Calculated properties

With GGA-PBEsol, we obtain for cubic KCdF3 [Pm-3m] an average volume per atom of 17.0 Å³/atom. In the lab, KCdF3 (Pnma) shows a volume of 16.13 Å³/atom (diffraction). With vdW-DF-C09, we obtain for BaFeSb2O6 [R3] (remark: doubtful: it relaxed to a cell whose proportions differ from the given one's by over 8%) an average volume per atom of 14.9 Å³/atom. With GGA-PBEsol, we obtain for NiSi [P21/c] an average volume per atom of 11.6 Å³/atom. Experiment gives NiSi (Pnma) a volume of 12.15 Å³/atom (diffraction). With r²SCAN, we obtain for GdOH [R-3m] (biaxially strained by +3% in the (0001) plane) an average volume per atom of 13.8 Å³/atom. Calculations on HgWO4 [Cmcm] with PET-OMAD-S (machine-learned potential) yield an average volume per atom of 13.4 Å³/atom. Measurements on HgWO4 (C2/c) find a volume of 13.47 Å³/atom (295 K, diffraction). Calculations on Nb2SiSTe [P3m1] with rev-vdW-DF2 yield an average volume per atom of 20.9 Å³/atom. Calculations on NiCoGe [I4mm] with GGA-PBEsol yield an average volume per atom of 11.3 Å³/atom. Calculations on Sr2HfZrP4 [P-1] with GGA-PBEsol yield an average volume per atom of 21.8 Å³/atom. With PET-MAD-S 1.6 (machine-learned potential), we obtain for ordered Hf0.5Ti0.5PdNiAl [Pmn2_1] (biaxially strained by +1% in the (001) plane) an average volume per atom of 14.6 Å³/atom. Calculations on Y4AlBi5 [I4/m] with r²SCAN yield an average volume per atom of 30.8 Å³/atom. With GGA-PBEsol, we obtain for Ce2FeGe4 [Amm2] an average volume per atom of 19.4 Å³/atom. Calculations on In2Ga5P5Sb2 [R3m] (at p = 1 GPa) with GGA-PBEsol yield an average volume per atom of 23.6 Å³/atom. Calculations on Zr6GeP2 [P-62m] with GGA-PBEsol yield an average volume per atom of 18.7 Å³/atom. Calculations on Mg6SnO8 [Fm-3m] (biaxially strained by -0.75% in the (001) plane) with HSE yield an average volume per atom of 10.2 Å³/atom. Calculations on BiSe2 [C2/m] with PET-MAD-S 1.6+D3(BJ) (machine-learned potential) yield an average volume per atom of 27.7 Å³/atom. Calculations on Ba2CdSe3 [Pnma] with MACE-MPA-0 (machine-learned potential) yield an average volume per atom of 32.4 Å³/atom. As measured, Ba2CdSe3 (Pnma) has a volume of 30.79 Å³/atom (diffraction). With r²SCAN+rVV10, we obtain for PtNiF2 [R-3m] (biaxially strained by +1.2% in the (0001) plane) an average volume per atom of 14.3 Å³/atom. With r²SCAN, we obtain for AgIn2Sb [P4/mmm] an average volume per atom of 26.2 Å³/atom. With GGA-PBEsol, we obtain for Cu2CdHfSe4 [Ama2] an average volume per atom of 23.9 Å³/atom. With r²SCAN0, we obtain for HfSTe [F-43m] an average volume per atom of 28.5 Å³/atom. With r²SCAN, we obtain for rock-salt YS [Fm-3m] an average volume per atom of 21.1 Å³/atom. In experiments on it, the volume is 20.65 Å³/atom (diffraction). With HSE, we obtain for Mg2ScTaO6 [R3] an average volume per atom of 11.0 Å³/atom. Calculations on Pt7Ag [Fm-3m] with GFN1-xTB (tight binding) yield an average volume per atom of 17.3 Å³/atom. Calculations on Ga2Al4AsBi5 [P3m1] (biaxially strained by -1% in the (11-20) plane) with MACE-MPA-0 (machine-learned potential) yield an average volume per atom of 30.9 Å³/atom. With r²SCAN, we obtain for Ni2CrTaO6 [R3] an average volume per atom of 10.2 Å³/atom. With HSE, we obtain for Na2TlNbO4 [I-42m] an average volume per atom of 17.0 Å³/atom. With GGA-PBEsol, we obtain for Y2CuO4 [I4/mmm] an average volume per atom of 12.1 Å³/atom. Calculations on CoCu [R-3m] with MEAM (force field) yield an average volume per atom of 11.6 Å³/atom. Calculations on CrInTe4 [P2/m] with MACE-MPA-0 (machine-learned potential) yield an average volume per atom of 29.8 Å³/atom. Calculations on VSn2 [P6_422] with MACE-MPA-0 (machine-learned potential) yield an average volume per atom of 19.9 Å³/atom. Experiment gives VSn2 (Fddd) a volume of 20.24 Å³/atom (diffraction). With HSE, we obtain for PtNi2CuTi4 [P4mm] an average volume per atom of 14.1 Å³/atom. With TPSS, we obtain for TiWCo6 [Fm-3m] an average volume per atom of 11.2 Å³/atom.